Computed values

We ran HSE06 hybrid DFT on Ag5Cl7 (P-1) (spin-unpolarized) and found that its calculated band gap is 0.65 eV.
When Ir4Rh3V (P4/mmm) is calculated with r2SCAN meta-GGA, the calculated band gap is 0.00 eV.
We ran DFT (PBE) on Ta2TiAsN (Cmcm) and found that its calculated band gap is 0.00 eV.
We ran r2SCAN meta-GGA on GeSi2O6 (I212121) and found that its calculated band gap is 5.49 eV.
When Cs4PdSn4 (C2/c) is calculated with HSE06 hybrid DFT, the calculated band gap is 1.06 eV.
When CeHgAsN (P4/nmm) is calculated with r2SCAN meta-GGA, the calculated band gap is 0.07 eV.
We ran G0W0 with spin-orbit coupling on antimony telluride iodide (SbTeI) (C2/m) and found that its calculated band gap is 1.28 eV. When SbTeI (phase not stated) is measured, the optical gap is 1.25 eV (along c, E parallel to c).
When ZrNaRbF6 (C2/m) is calculated with r2SCAN0, the calculated band gap is 9.62 eV.
When Lu2CI2 (R-3m) is calculated with HSE06 hybrid DFT, the calculated band gap is 1.06 eV.
When Cd3Sb2 (P-1) is calculated with HSE06 hybrid DFT, the calculated band gap is 0.29 eV.
We ran HSEsol on Cu2RbBr3 (Cmcm) and found that its calculated band gap is 3.25 eV.
When Co3FeB4 (Pmm2) is calculated with r2SCAN meta-GGA, the calculated band gap is 0.00 eV.
When ZnMg3S4 (P6_3mc) is calculated with r2SCANh, the calculated band gap is 4.22 eV.
We ran HSE06 hybrid DFT on lithium fluoride (LiF) (P6_3/mmc) and found that its calculated band gap is 10.13 eV. As measured, LiF (Fm-3m) has a band gap of 13.6 eV (direct).
We ran HSE06 hybrid DFT on ZrHfN3 (Pbam) and found that its calculated band gap is 2.35 eV.
When Au3CsSe2 (P-3m1) is calculated with HSE06 hybrid DFT, the calculated band gap is 3.01 eV.
When Ga4TlAsP4 (I-4) is calculated with an optimally tuned hybrid with spin-orbit coupling, the calculated band gap is 1.81 eV.
When Nd3CoNi2Ga3 (P-6) is calculated with DFT (PBE) (remark: 4f levels left out), the calculated band gap is 0.00 eV.
When La2BiI5 (C2/m) is calculated with HSE06 hybrid DFT, the calculated band gap is 1.20 eV.
When double perovskite Ba2LiIO6 is calculated with HSE06 hybrid DFT, the calculated band gap is 4.21 eV.
We ran DD-r2SCANH with spin-orbit coupling on Rb2Cs3Br2Cl3 (I4/mmm) and found that its calculated band gap is 7.92 eV.
When Cs2MnP2 (Ibam) is calculated with DFT (PBE), the calculated band gap is 0.00 eV.
When SnZrBa2O6 (Fm-3m) is calculated with HSEsol, the calculated band gap is 6.18 eV. As measured, BaZr0.5Sn0.5O3 (alloy, Pm-3m) has a band gap of 4.2 eV (UV-vis diffuse reflectance at room temperature).
When MgRh2Cd (Fm-3m) is calculated with r2SCAN meta-GGA, the calculated band gap is 0.00 eV.
When Au2MgO4 (P2_1/c) (spin-unpolarized) is calculated with r2SCAN meta-GGA, the calculated band gap is 1.83 eV.
When half-Heusler NiMgSb (F-43m) is calculated with r2SCAN meta-GGA, the calculated band gap is 0.00 eV.
We ran HSEsol on Sr2GeSe4 (Ama2) and found that its calculated band gap is 2.70 eV. Experimentally, Sr2GeSe4 (Ama2) has a band gap of 2.0 eV (optical).
When BaCl2 (P-62m) is calculated with HSE06 hybrid DFT, the calculated band gap is 5.84 eV.
When AlZnSr (P6_3/mmc) is calculated with r2SCAN meta-GGA, the calculated band gap is 0.00 eV.
When AlPt2NaO6 (C2/m) is calculated with r2SCAN+rVV10, the calculated band gap is 2.21 eV.
We ran r2SCAN+rVV10 on AlBeAsTe (P3m1) and found that its calculated band gap is 2.14 eV.
When caustic soda (NaOH) (I4_1md) is calculated with r2SCAN+D3, the calculated band gap is 4.15 eV.